Simulation summary

| Compound | Space group | Case | measured | Functional | Remark | Result |
|---|---|---|---|---|---|---|
| MgNi2Si2 | Cmcm | - | - | HSE | - | calculated band gap 0.00 eV |
| ScPt6Ga | P4/mmm | - | - | SCAN+rVV10 | - | density of states within about 0.2 eV of the Fermi level 0.580 states/eV per atom |
| Au2CdSiSe2Te2 | Fmm2 | - | - | MACE-MPA-0 (machine-learned potential) | - | formation energy -0.19 eV per atom |
| Tl2Rb2TeSe | C2/c | - | - | GGA-PBEsol | - | calculated band gap 0.38 eV |
| TiCo3B2 | P6/mmm | - | - | r²SCAN | - | density 7.113 g/cm³; mean distance to the nearest neighbour 2.129 Å; lattice constant a 4.786 Å; lattice constant c 2.899 Å; mean distance from the Ti site to its 20 nearest neighbours 2.797 Å |
| Sr6TaO8 | Fm-3m | -1% biaxial strain in the (001) plane | - | r²SCAN | - | density 5.299 g/cm³; mean distance to the nearest neighbour 2.293 Å; shortest distance from O to its first shell of neighbours 2.015 Å; longest distance from O to its first shell of neighbours 2.566 Å; strain normal to the (001) plane 0.645 % |
| In4Ga2Te3Se3 | P3m1 | -2.4% equibiaxial strain in (0001) | - | r2SCAN+D3(BJ) | - | volume 29.9 Å³ per atom |
| Fe13Ge3 | Pm-3m | -1.5% uniaxial strain along [110] | - | HSEsol | - | density of states within about 0.4 eV of the Fermi level 0.344 states/eV per atom; spin polarisation near the Fermi level -31.98 %; largest spin moment on one atom 3.061 μB |
| CdSe | P63/mmc | started as C2/m | CdSe (P63mc): volume = 28.05 Å³/atom (diffraction) | LDA | - | volume 26.3 Å³ per atom |
| W2MoVTe8 | P3m1 | - | - | rev-vdW-DF2 | - | largest spin moment on one atom 0.756 μB |
| YbRuO3 | Pnma | - | - | BEEF-vdW | 4f moments left out | density of states within about 0.4 eV of the Fermi level 0.525 states/eV per atom; spin polarisation near the Fermi level -47.83 %; largest spin moment on one atom 0.763 μB |
| MgCr3VS8 | R3m | - | - | HSE | - | calculated band gap 0.83 eV |
| C6H4Br2O2Se | Pc | pressurized to 2 GPa | - | r2SCAN+D3(BJ)-ATM | doubtful | mean electron effective mass 1.00 electron masses |
| Cs2InBr4Cl | I4mm | - | - | HSE | - | volume 42.5 Å³ per atom |
| Al2B4As3PSb2 | Cm | -3% axial strain in the [010] direction | - | HSE | - | mean electron effective mass 0.31 electron masses |
| Ga5Al3P8 | R3m | - | - | PET-OMAD-S (machine-learned potential) | - | lowest optical phonon at the zone centre (negative if imaginary) 39.12 cm⁻¹ |
| Pd3Cu3Au2 | Cmmm | +2% biaxial strain parallel to (001), zero out-of-plane strain | - | r²SCAN | - | mean distance to the nearest neighbour 2.699 Å; shortest distance from Cu to its first shell of neighbours 2.641 Å; longest distance from Cu to its first shell of neighbours 2.858 Å |
| CdVO3 | I4/mcm | - | - | WC | doubtful: it includes the strain energy of another functional's geometry | formation energy -1.94 eV per atom |
| Au | Fm-3m | - | - | r²SCAN | - | density of states within about 0.2 eV of the Fermi level 0.271 states/eV per atom; mean Fermi velocity 14.23 10⁵ m/s |
| TiMoCo3Pt3 | P-4m2 | - | - | PBEsol+SOC | - | net magnetic moment 0.35 μB per atom |
| Sn3Zn2CdS3Se3 | Cm | - | - | GGA-PBEsol | - | hole mass (harmonic mean over directions) 0.464 m_e |
| RbBiSTe | R3m | - | - | GGA-PBEsol | - | elastic constant C33 53.12 GPa; elastic constant C44 20.47 GPa; Poisson's ratio (Hill average) 0.269; longitudinal speed of sound in a polycrystal 3.145 km/s; transverse speed of sound in a polycrystal 1.768 km/s; elastic Debye temperature 183.3 K |
| Sc4RuCo | I422 | pressurized to 4 GPa | - | PET-OMat-S (machine-learned potential) | - | volume 18.6 Å³ per atom |
| CsKCa2Bi2 | P4mm | - | - | r²SCAN | - | median energy of the optical transitions 3.508 eV |